Computed values

GeSeTe, free-standing 2D crystal, +0.5% equibiaxial in-plane strain by PBEsol (remark: without LO-TO splitting) -> top optical phonon 247 cm⁻¹
α-NiMoO₄, under biaxial strain of +0.8% in the (001) plane by r²SCAN -> largest spin moment on one atom 1.664 μB, energy relative to the unstrained cell 0.987 meV/atom, mean in-plane stress, positive in tension 1.625 GPa [measured: unstrained NiMoO4 (C2/m): ordered moment = 1.45 μB (for Ni, 1.5 K, neutron powder diffraction)]
HfNiGa (P6̄2m) by HSE06 -> calculated band gap 0.00 eV
LiAcFeH₆ (P3m1), -0.5% [0001] uniaxial strain by HSE06 -> calculated band gap 2.82 eV
Nb₅Se₄ (I4/m), +2.25% shear, axes [001] and [100] by r²SCAN+SOC -> calculated band gap 0.00 eV [measured: unstrained Nb5Se4 (I4/m): band gap = 0 eV (a metal, no gap)]
InBi₄Se₇ (P3̄m1) by rVV10 -> volume 29.4 Å³ per atom
ScBiO4 (Cmmm) by SCAN -> mean electron mass 0.24 electron masses
Cd₃MgSSe₃ (P3m1) by HLE17 -> mean electron mass 0.19 electron masses
AgSnSb (P3m1) by PBEsol -> volume 24.1 Å³ per atom
SrMg₂As₂O₈ (P3̄) by HSE06 -> calculated band gap 5.60 eV
In5N2Sb3 (Imm2), +0.8% uniaxial strain along [010] by PBEsol -> density of states within about 0.2 eV of the Fermi level 0.261 states/eV per atom, energy relative to the unstrained cell 0.442 meV/atom, uniaxial stress, positive in tension 0.836 GPa
BaLaFeSnO₆ (Pc), using the SrLaFeSnO₆ cell parameters by CAM-B3LYP -> calculated band gap 6.27 eV
C₁₆H₁₂N₂O₈PtS₄ (P1̄) by rVV10 -> mean electron mass 1.45 electron masses
NbMo8 (I4/mmm) by r²SCAN -> lattice constant a 9.498 Å, lattice constant c 3.166 Å, density 10.01 g/cm³, mean distance to the nearest neighbour 2.716 Å, shortest distance from Mo to its first shell of neighbours 2.692 Å, longest distance from Mo to its first shell of neighbours 2.767 Å
Pt₃In (I4/mmm), +1.6% [110] uniaxial strain by SevenNet-0 (machine-learned potential) (remark: doubtful: it relaxed to a cell whose proportions differ from the given one's by over 8%) -> volume 16.8 Å³ per atom [measured: unstrained Pt3In (Pm-3m): volume = 15.86 Å³/atom (diffraction)]
CaCo₂Ga₂ (I4/mmm) by PET-OMat-S (machine-learned potential) (remark: without LO-TO splitting) -> top optical phonon 277 cm⁻¹
PuGa₂ (P6/mmm), under biaxial strain of +2.25% in the (112̄0) plane by PBEsol -> lattice constant a 4.570 Å, lattice constant c 3.333 Å, density 10.77 g/cm³, mean distance to the nearest neighbour 2.751 Å, shortest distance from Ga to its first shell of neighbours 2.587 Å, longest distance from Ga to its first shell of neighbours 2.667 Å [measured: unstrained PuGa2 (AlB2 type, P6/mmm): a = 4.248, c = 4.107 Å; unstrained PuGa2 (AlB2 type, P6/mmm): density = 9.77 g/cm³ (X-ray)]
CoNi₂Si₄ (R3̄m) by LDA -> volume 12.4 Å³ per atom
PtAgRu₆ (P4/mmm), using the PtAgCu₆ cell parameters by rev-vdW-DF2 -> density of states within about 0.2 eV of the Fermi level 1.090 states/eV per atom
V₅Te₈ (C2/m) by r²SCAN (remark: doubtful: it includes the strain energy of another functional's geometry) -> energy of formation -0.52 eV per atom
Sn3ZnN2 (P63/mmc) by r²SCAN -> density of states within about 0.4 eV of the Fermi level 0.262 states/eV per atom
La₂CoO₄ (Cmce) by PBEsol -> volume 12.9 Å³ per atom [measured: volume = 13.50 Å³/atom (diffraction)]
K2NaZrOF5 (I4mm) by r²SCAN -> hole mass (harmonic mean over directions) 4.814 m_e
CuAlS₂ (P4₂/m) by PBEsol -> hole mass (harmonic mean over directions) 0.990 m_e, shear modulus (Hill average) 7.61 GPa, Young's modulus (Hill average) 19.25 GPa, elastic constant C11 20.09 GPa, elastic constant C12 6.39 GPa [measured: CuAlS2 (I-42d): hole mass = 1.1 m_e (single crystal, heavy holes, topmost valence band V1, from exciton translation mass 1.0-1.3, exciton reflectivity analysis)]
WNi2 (C2/m) by optB88-vdW -> density of states within about 0.2 eV of the Fermi level 0.862 states/eV per atom
Sc₅Ag₄Tl (P4/mmm) by PET-OMat-S (machine-learned potential) -> shear modulus (Hill average) 25.80 GPa, Young's modulus (Hill average) 69.37 GPa, elastic constant C11 91.38 GPa, elastic constant C12 67.31 GPa, elastic constant C13 65.55 GPa, elastic constant C33 89.51 GPa
Lu2TeS (P63/mmc) by r²SCAN -> density 9.251 g/cm³, mean distance to the nearest neighbour 2.757 Å, lattice constant a 3.945 Å, lattice constant c 13.57 Å, shortest distance from Lu to another atom 2.662 Å
Ir₈Co (I4/mmm) by HSE06 -> volume 13.6 Å³ per atom
SrVAsO₆ (P312) by PBEsol -> mean electron mass 0.95 electron masses
CuInSi₂O₆ (R3), under biaxial strain of +0.5% in the (0001) plane by GW (G0W0 from r²SCAN) -> calculated band gap 2.10 eV
Li₂TaBiO₆ (R3) by HSE06+BSE -> median energy of the optical transitions 6.101 eV
1T-CrS₂ by LDA -> density of states within about 0.4 eV of the Fermi level 0.673 states/eV per atom, spin polarisation near the Fermi level 76.36 %, largest spin moment on one atom 2.339 μB